DFT results

Measurements on SnSe (orthorhombic (GeS-type, Pnma)) find an electron affinity of 4.03 eV ((100) face, photoemission plus optical absorption). According to DFT (PBEsol), a two-dimensional crystal of α-stannous selenide [Pnma, orthorhombic] (3 layers) has an electron affinity of 3.73 eV.
According to DFT (PBEsol), the neutral Sn_Bi defect (site 2 of 4) in a sheet of SnGeBi4Se4Te4 (28-atom cell) (remark: doubtful) has a work function of 5.16 eV.
According to DFT (r2SCAN), Zr2Ti2C3N [R3m, rhombohedral] has an energy of formation of -1.26 eV/atom.
At the PBE+D3(BJ) level, a two-dimensional crystal of ordered In0.5Ga0.5Se [R3m, rhombohedral] (1 layer) shows a cleavage energy of 0.31 J/m2.
At the optB88-vdW level, a two-dimensional crystal of GeSb2Se2Te2 [R3m, rhombohedral] (1 layer) (remark: doubtful) shows an electron affinity of 4.84 eV.
According to HSE06@PBE, a two-dimensional crystal of hafnium tin sulfide (Hf2SnS6) has an ionization energy of 7.17 eV.
According to DFT (LDA), a (100)-oriented surface of dicobalt carbide [Pnnm, orthorhombic] (10.8 Å film) (remark: doubtful: it includes the strain energy of another functional's geometry) has a surface energy of 2.97 J/m2.
In experiments on SnS2 (P-3m1), the electron affinity is 4.16 eV (single crystal, 300 K, slight surface contamination, possible band bending, XPS and IPES). According to r2SCAN+D3(BJ), a sheet of 2H-SnS2 [P-3m1] (2 layers) has an electron affinity of 5.19 eV.
According to PBEsol+D3(BJ), a (11-20)-oriented surface of Ga2NAs [P3m1, trigonal] (5.4 Å film) has an ionization energy of 5.12 eV.
According to DFT (r2SCAN), Sn substituting for In in InB3P2Sb2 [R3m] (1 in 4) has a theoretical gap between filled and empty levels of 0.000 eV.
At the DFT (PBE) level, the (100) surface of InGaSeTe [C2] (4.2 Å film) shows a surface energy of 0.12 J/m2.
In the lab, Ga2O3 (C2/m) shows a smallest direct gap of 4.9 eV (β, ARPES). According to PBE0@PBE, β-gallium sesquioxide [C2/m, monoclinic] has a theoretical smallest direct gap of 4.410 eV.
According to DFT (PBEsol), potassium indium bromide (KInBr2) [P-3m1, trigonal] has a theoretical widest gap near the Fermi level of 2.688 eV and a theoretical gap between filled and empty levels of 2.688 eV.
At the EAM (force field) level, a (11-20)-oriented surface of CoFe intermetallic [R-3m, rhombohedral] (6.3 Å film) shows a surface energy of 2.02 J/m2.
At the WC level, Hg2MgZn2S2Te3 [Pm, monoclinic] (remark: doubtful: it includes the strain energy of another functional's geometry) shows an energy of mixing from Hg2Zn3S2Te3 and Hg2Mg3S2Te3 in the Cm structure of -4.479 meV/atom.
In experiments on Ta2O5 (phase not stated), the band gap is 4.1 eV (approximate value). At the DFT (PBEsol) level, ditantalum pentoxide [Pmmn, orthorhombic] shows a theoretical widest gap near the Fermi level of 2.123 eV and a theoretical gap between filled and empty levels of 2.123 eV.
Experimentally, NiF2 (P42/mnm) has an ordered moment of 1.99 μB (rutile, powder, for Ni, neutron diffraction). At the DFT (PBEsol) level, rutile nickelous fluoride shows a largest spin moment on one atom of 1.562 μB.
According to DFT (PBEsol), SnGeSi4O12 [C2] (remark: doubtful) has a hole mass (harmonic mean over directions) of 3.211 m_e.
According to DFT (r2SCAN), ordered Sn0.375Ge0.625 [R3, rhombohedral] has a density of states within about 0.4 eV of the Fermi level of 0.297 states/eV per atom.
According to DFT (PBE), palladium copper germanide (PdCuGe4) [R-3m, rhombohedral] has a volume of 18.1 Å³/atom.
According to MACE-MPA-0 (machine-learned potential), Cd2Hg3SeTe4 [Imm2, orthorhombic] has a volume of 35.8 Å³/atom.
According to MACE-MPA-0 (machine-learned potential), the neutral v_O defect (site 2 of 3) in ordered Ge0.25Si0.75O2 [Cmmm, orthorhombic] (24-atom cell, from the pure elements) has a defect formation energy of 5.81 eV.
Measurements on Y (P63/mmc) find a work function of 3.1 eV (photoelectric measurement). At the DFT (PBE) level, a (11-20)-oriented surface of hexagonal close-packed yttrium (9.0 Å film) shows a work function of 2.94 eV.
According to HSE06@PBE, a (100)-oriented surface of CdZn2S2Se [I-4m2, tetragonal] (5.9 Å film) has an electron affinity of 3.60 eV.